Calculated properties

LiBO2 (space group I-42d), -0.75% biaxial strain in the (001) plane by DFT-PBEsol => compression modulus 171 GPa
antifluorite dilithium sulfide by DFT-PBEsol => compression modulus 42 GPa; vs measured: bulk modulus 52 GPa
C54 titanium disilicide (space group Fddd), at 12 GPa by DFT-PBEsol => compression modulus 202 GPa; vs measured: TiSi2 (Fddd) at ambient pressure: bulk modulus 148.9 GPa (single crystal, Hill average of Nakamura's measured elastic constants)
ordered SnSb₀.₅As₀.₅ (space group P4/mmm) by DFT-PBEsol => compression modulus 65 GPa
Ru₂PtNi (space group P6̄m2) by PET-OMAD-S (machine-learned potential) => compression modulus 285 GPa
copper indium disulfide (space group R3̄m) by PET-OMAD-S (machine-learned potential) => compression modulus 62 GPa; vs measured: CuInS2 (I-42d): bulk modulus 75 GPa
beta-cristobalite silicon(IV) oxide (space group I4̄2d), +1.5% biaxial strain in the (001) plane by DFT-PBEsol => compression modulus 22 GPa; vs measured: unstrained SiO2 (amorphous, fused silica): bulk modulus 36.6 GPa
ordered Sc₀.₅Al₀.₅N (space group P4/mmm) by PET-OMAD-S (machine-learned potential) => compression modulus 207 GPa
NaCl-type rubidium bromide by DFT-PBE => compression modulus 12 GPa; vs measured: bulk modulus 13 GPa (NaCl structure, 298 K, adiabatic)
Ta2IrCu (space group I4/mmm) by DFT-r2SCAN => compression modulus 240 GPa
2H-SiC (space group P63mc) by DFT-PBEsol => compression modulus 222 GPa; vs measured: SiC (3C zinc blende, F-43m): bulk modulus 237 GPa (powder XRD in diamond anvil cell)
beryllium tungstate (space group F4̄3m) by SevenNet-0 (machine-learned potential) => compression modulus 77 GPa